First-principles data

With optB88-vdW, we obtain for HfWS2Se2 (P3m1, No. 156) (P = 1 GPa) a calculated band gap of 0.00 eV. Calculations on monoclinic Cr3Se4 ([010] axis strained uniaxially by +2%) with DFT-LDA yield a volume of 18.2 A^3/atom. With HSE06 hybrid DFT, we obtain for In3P2As (I-4m2, No. 119) (-0.8% equibiaxial strain in (100)) a calculated band gap of 1.06 eV. With rSCAN, we obtain for ordered Cd2PbS1.5Se1.5 (P3m1, No. 156) (remark: doubtful) a conduction-band effective mass of 0.71 m_0. With MACE-MPA-0 (machine-learned potential), we obtain for InGaSeTe (P42/mcm) a volume of 29.6 A^3/atom. With HSE06 hybrid DFT, we obtain for beta-MnO2 (-1.2% equibiaxial strain in (001)) a magnetization M of 0.00 μB per atom. With GLLB-SC, we obtain for a nanosheet of ordered Cd0.5Zn0.5Br2 a conduction-band effective mass of 0.45 m_0. With DFT (PBEsol), we obtain for GeSiO4 (P21/c) a conduction-band effective mass of 0.36 m_0. Calculations on ordered Ga0.5Al0.5P (P3m1, No. 156) with DFT (PBEsol) yield a crystallographic density Dx of 3.247 g/cc, a mean nearest-neighbour distance of 2.359 Å, a cell parameter a of 3.847 Å, a unit-cell edge length c of 12.66 Å and an average P-site bond length (4 nearest neighbors) of 2.362 Å. With DFT (PBE), we obtain for TiMoS3Se (P3m1) (remark: doubtful: it includes the strain energy of another functional's geometry) a formation energy per atom of -0.96 eV per atom. Calculations on ordered Al0.75Ga0.25Sb0.5As0.5 (Cmm2, No. 35) (+2.4% equibiaxial strain in (001)) with SCAN yield a conduction-band effective mass of 0.13 m_0. Calculations on L10 AuAg (+0.5% equibiaxial strain in (100)) with LDA (VWN) yield a calculated band gap of 0.00 eV. With DFT (PBE), we obtain for ZrSi (zirconium silicide) (F-43m, No. 216) (P = 12 GPa) a volume of 24.2 A^3/atom. As measured, ZrSi (Cmcm) at ambient pressure has a volume of 17.49 Å³/atom (diffraction). Calculations on MgIn2Si2 (magnesium indium silicide) (P4mm, No. 99) with PET-OMat-S (machine-learned potential) yield a formation energy per atom of 0.36 eV per atom. With DFT (PBEsol), we obtain for a nanosheet of ordered W0.5Mo0.5O3 (in-plane εxx = εyy = -1%) a calculated band gap of 0.97 eV. With PET-OMat-S (machine-learned potential), we obtain for MoCr2Si6 (molybdenum chromium silicide) (C222, No. 21) (+0.5% equibiaxial strain in (001)) a strain energy per atom of 0.713 meV atom⁻¹ and an average in-plane stress (tensile positive) of 1.798 GPa.